Calculated properties

| Compound | Space group | Case | Theory | Cell volume per atom [A^3/atom] | measured |
|---|---|---|---|---|---|
| zinc-blende ZnSe | F-43m | +0.75% uniaxial strain along [110] | LDA+U | 21 | unstrained ZnSe (F-43m): volume = 22.55 Å³/atom (diffraction) |
| rhombohedral KTlSn$_2$Br$_6$ | R3, No. 146 | - | HSE06 hybrid DFT | 41 | - |
| monoclinic CuHg$_2$GaTe$_3$S | Cm, No. 8 | biaxial ε$_∥$ = +1.2%, (001) plane | HSE06 hybrid DFT | 29 | - |
| In4GaAl3Sb8 | I-4m2 | - | r2SCAN meta-GGA | 32 | - |
| IrAg2Cu3 | P2/m | - | vdW-DF2 | 16 | - |
| trigonal BaLaZn$_2$Sb$_2$ | P$\bar{3}$m1, No. 164 | - | WC | 28 | - |
| tetragonal CdPtNiZn | I$\bar{4}$m2, No. 119 | - | DFT (PBEsol) | 14 | - |
| tetragonal Pt$_5$CdP | P4/mmm, No. 123 | - | r2SCAN meta-GGA | 16 | - |
| cubic antiperovskite Ca3GeO | Pm-3m | - | MACE-MPA-0 (machine-learned potential) | 22 | volume = 21.14 Å³/atom (diffraction) |
| ZrTaV10 | C2/m | - | MACE-MPA-0 (machine-learned potential) | 15 | - |
| ZrPtSSe3 | Pm | - | r²SCAN+D3(BJ) | 22 | - |
| NbAl | Fd-3m | - | HSE12 | 17 | - |